When B2 PtSc is calculated with DFT (r2SCAN), the DOS near EF (about ±0.2 eV) is 0.514 states/eV per atom, the average band velocity magnitude at EF is 8.490 10⁵ m/s, the orientationally averaged unscreened plasma frequency is 7.558 eV and the direction-averaged ρλ is 7.381 10⁻¹⁶ Ω m².
When tetragonal MoTa (P4/nmm, #129) is calculated with DFT (PBEsol), the DOS near EF (about ±0.2 eV) is 0.583 states/eV per atom, the average band velocity magnitude at EF is 7.337 10⁵ m/s, the orientationally averaged unscreened plasma frequency is 7.576 eV, the ab-plane unscreened plasma frequency is 7.733 eV, the free-carrier plasma energy in the c direction is 7.250 eV and the direction-averaged ρλ is 7.189 10⁻¹⁶ Ω m².
We ran AM05 on SnSi2 (I-4m2) (on the lattice of GeSi2) and found that its DOS near EF (about ±0.2 eV) is 0.039 states/eV per atom.
We ran vdW-DF-cx on TaNbC2 (P4/mmm) and found that its DOS near EF (about ±0.2 eV) is 0.340 states/eV per atom and its average band velocity magnitude at EF is 8.591 10⁵ m/s.
When Au (Fm-3m) is measured, the shear modulus is 28 GPa (hard), the Young's modulus is 81 GPa (fcc, 293 K), the C11 is 192.9 GPa (fcc, single crystal, 298 K) and the C12 is 157 GPa (single crystal, 298 K, adiabatic). We ran DFT (r2SCAN) on Au (Fm-3m) and found that its DOS near EF (about ±0.2 eV) is 0.270 states/eV per atom, its average band velocity magnitude at EF is 14.26 10⁵ m/s, its Hill shear modulus is 18.36 GPa, its isotropic Young's modulus in the Voigt–Reuss–Hill (VRH) scheme is 52.99 GPa, its elastic modulus C11 is 168.9 GPa and its elastic modulus C12 is 147.2 GPa.
We ran DFT (PBEsol) on cubic AlCu2Li (Fm-3m, #225) (in the LiAg2Al lattice) and found that its DOS near EF (about ±0.2 eV) is 0.314 states/eV per atom, its average band velocity magnitude at EF is 10.43 10⁵ m/s, its Hill shear modulus is 25.36 GPa, its isotropic Young's modulus in the Voigt–Reuss–Hill (VRH) scheme is 59.99 GPa, its elastic modulus C11 is 45.63 GPa and its elastic modulus C12 is 24.46 GPa.
We ran DFT (r2SCAN) on tetragonal Co2NbRu (P4/mmm, #123) and found that its DOS near EF (about ±0.2 eV) is 0.902 states/eV per atom, its average band velocity magnitude at EF is 3.547 10⁵ m/s, its orientationally averaged unscreened plasma frequency is 5.347 eV, its ab-plane unscreened plasma frequency is 5.121 eV, its free-carrier plasma energy in the c direction is 5.772 eV and its direction-averaged ρλ is 7.280 10⁻¹⁶ Ω m².
When tetragonal Hf2Pd (I4/mmm, #139) ((001)-plane biaxial strain: +1%) is calculated with DFT (PBE), the DOS near EF (about ±0.2 eV) is 0.603 states/eV per atom, the average band velocity magnitude at EF is 4.813 10⁵ m/s, the E_strain is 2.058 meV atom⁻¹ and the mean in-plane stress (negative in compression) is 1.724 GPa.
When hexagonal CGa2S (P6_3/mmc, #194) is calculated with DFT (LDA), the DOS near EF (about ±0.2 eV) is 0.189 states/eV per atom.
When tetragonal MgPSn (P4/nmm, #129) is calculated with DFT (PBEsol), the DOS near EF (about ±0.2 eV) is 0.194 states/eV per atom.
When NNb (Fm-3m) is measured, the plasma energy is 7.17 eV (film, 295 K, Drude-Lorentz fit to published optical spectra) and the plasma energy is 8.89 eV (film, Drude-Lorentz fit to a published dielectric function). We ran DFT (r2SCAN) on delta′-NNb (P6_3/mmc, #194) and found that its DOS near EF (about ±0.2 eV) is 0.177 states/eV per atom, its average band velocity magnitude at EF is 4.522 10⁵ m/s, its orientationally averaged unscreened plasma frequency is 3.096 eV, its ab-plane unscreened plasma frequency is 2.895 eV, its free-carrier plasma energy in the c direction is 3.464 eV and its direction-averaged ρλ is 25.13 10⁻¹⁶ Ω m².
Experimentally, B2Mg (P6/mmm) has a plasma energy of 6.3 eV (roughly, along c, from the spectral weight below 1.7 eV, at room temperature, by ellipsometry and reflectivity, on a single crystal). Experimentally, unstrained B2Mg (P6/mmm) has a plasma energy of 6.3 eV (in the basal plane, 295 K, ellipsometry and reflectivity). We ran DFT (PBEsol) on AlB2-type B2Mg (-1.6% strain applied along the [0001] axis) and found that its DOS near EF (about ±0.2 eV) is 0.231 states/eV per atom, its average band velocity magnitude at EF is 8.521 10⁵ m/s, its orientationally averaged unscreened plasma frequency is 7.189 eV, its ab-plane unscreened plasma frequency is 7.171 eV, its free-carrier plasma energy in the c direction is 7.223 eV and its direction-averaged ρλ is 8.889 10⁻¹⁶ Ω m².